Cs<sub>2</sub>Pb<sub>2</sub>Cl<sub>3</sub>Br<sub>3</sub> in #38
functional: PBE
electron effective mass: 0.26 electron masses

RuPtGeSi in #4, (100) facet, slab thickness = 9.6 Å
functional: r2SCAN
mean distance to the nearest neighbour: 2.479 Å
distance between the film's outermost nuclei: 7.878 Å
shortest distance between two atoms: 2.433 Å

W<sub>2</sub>MoCrN<sub>4</sub> in #8, substitutional C impurity at the N site (next to 3 Cr and 3 W), substitution level 1/12
functional: PBE+rVV10L
density of states within about 0.4 eV of the Fermi level: 0.559 states/eV per atom
spin polarisation near the Fermi level: 11.87 %
largest spin moment on one atom: 1.062 μB

CdHgZnS3 in P3m1
functional: Stillinger-Weber (force field)
volume: 23.1 Å³ per atom

NaCl-type LuBi, substitutional Hf impurity at the Lu site, 25% Hf doping
functional: PBEsol
lattice constant a: 6.057 Å
mean distance from the doped site to its 6 nearest neighbours: 3.028 Å
change in volume per atom: -3.645 %

wurtzite BeO
functional: PBEsol
calculated band gap: 7.52 eV
expt.: band gap = 10.5 eV (wurtzite, approximate value)

WMoO6 in Pmc21, sheet, 1 layer
functional: r2SCAN+rVV10
electron effective mass: 0.50 electron masses

AgNO2 in Imm2, Hg substituting for Ag, 1 in 8
functional: r2SCAN+D3(BJ)
calculated widest gap near the Fermi level: 0.948 eV
calculated gap between filled and empty levels: 0.000 eV

NbSnS4 in P2/m, sheet, 2 layers
functional: PBE+D3(BJ)
work function: 5.71 eV

wurtzite MgTe, (10-10) facet, slab thickness = 11.9 Å
functional: PBE
surface energy: 0.31 J/m²

MgSiAs<sub>2</sub>, (11-20) film, approximately 10 Å thick, indexed in the ordered unit cell, with Bi on the outermost As sites
functional: LDA
electron affinity: 4.40 eV

CuPt-ordered GaAlAs<sub>2</sub>, (11-20) facet, slab thickness = 6.0 Å
functional: HSE06
calculated band gap: 0.80 eV

NbSi<sub>2</sub>C<sub>3</sub> in #156, neutral vacant Si site (site 2 of 2), 24-atom supercell, elemental reference states
functional: PBEsol
formation energy: 5.31 eV

MnAs in Pnma
functional: PBE
remark: doubtful: it includes the strain energy of another functional's geometry
formation energy: -0.27 eV per atom
expt.: MnAs (P63/mmc): formation enthalpy = -56.9 kJ/mol, or -0.295 eV per atom

beta-InSe, neutral vacant Se site, +1.5% biaxial strain in the (0001) plane, 32-atom supercell
functional: PBE+D3(BJ)
mean outward shift of the defect site's first shell of neighbours: -0.257 Å
largest shift of a host atom: 0.259 Å

ScGaO3 in Pnma
functional: MACE-MPA-0 (machine-learned potential)
volume: 10.4 Å³ per atom

Cu3Au-type TiZn<sub>3</sub>
functional: PBEsol
formation energy: -0.21 eV per atom

PdNiSi<sub>2</sub> in #25
functional: PBEsol
density of states within about 0.2 eV of the Fermi level: 0.286 states/eV per atom
mean Fermi velocity: 6.155 10⁵ m/s
shear modulus (Hill average): 44.21 GPa
Young's modulus (Hill average): 122.5 GPa
Poisson's ratio (Hill average): 0.386
longitudinal speed of sound in a polycrystal: 5.728 km/s

zinc-blende CdSe in #216
functional: PBE
calculated band gap: 0.49 eV
expt.: band gap = 1.7 eV (sphalerite, 300 K, direct)

rock-salt SnSe in Fm-3m, (001) surface, 8.9 Å film
functional: LDA
electron affinity: 4.09 eV
expt.: SnSe (orthorhombic (GeS-type, Pnma)): electron affinity = 4.03 eV ((100) face, photoemission plus optical absorption)

TaReSi<sub>4</sub> in #12, (100) facet, slab thickness = 11.9 Å
functional: PBE
mean distance to the nearest neighbour: 2.528 Å
distance between the film's outermost nuclei: 10.86 Å
shortest distance between two atoms: 2.414 Å

BP in #194, sheet, 2-layer
functional: LDA
cleavage energy: 0.18 J/m²

Ba2N in R-3m, (10-11) surface, 13.4 Å film
functional: r2SCAN+D3(BJ)
work function: 2.05 eV

Ti<sub>4</sub>PdPt<sub>3</sub>Sn<sub>2</sub>Si<sub>2</sub> in #35
functional: rVV10
remark: doubtful: it includes the strain energy of another functional's geometry
energy of mixing from Ti4PdPt3Sn4 and Ti4PdPt3Si4 in the P-43m structure: 24.36 meV/atom

GeSi5N8 in I-4
functional: PBE0@PBE
calculated widest gap near the Fermi level: 5.799 eV
calculated gap between filled and empty levels: 5.799 eV

Ge2Si3 in C2/m, Sb substituting for Ge (next to 3 Ge and 1 Si), 1 in 12
functional: SevenNet-0 (machine-learned potential)
substitution energy: 0.46 eV

TiTaC<sub>2</sub> in #166, (11-20) facet, slab thickness = 9.3 Å
functional: rev-vdW-DF2
remark: doubtful: it includes the strain energy of another functional's geometry
surface energy: 3.94 J/m²

Au<sub>2</sub>CuSn<sub>3</sub> in #167, (11-20) facet, slab thickness = 7.4 Å
functional: PBEsol
surface energy: 0.80 J/m²

SnGe4SeTe4 in R3m, (11-20) surface, 4.2 Å film
functional: TPSS
remark: doubtful: it includes the strain energy of another functional's geometry
surface energy: 0.17 J/m²

Ga<sub>4</sub>AlAs<sub>5</sub> in #44, (100) facet, slab thickness = 8.1 Å
functional: HSE06@PBE
ionization energy: 5.41 eV

FePd in R-3m, (11-20) surface, 4.0 Å film
functional: LDA
density of states within about 0.2 eV of the Fermi level: 0.996 states/eV per atom
spin polarisation near the Fermi level: -64.85 %
largest spin moment on one atom: 3.045 μB

Sn3S5Se, sheet
functional: PBE
lattice constant a: 6.454 Å
mean distance to the nearest neighbour: 2.610 Å
height between the outermost atoms: 3.108 Å
mean distance from Sn to its 6 nearest neighbours: 2.622 Å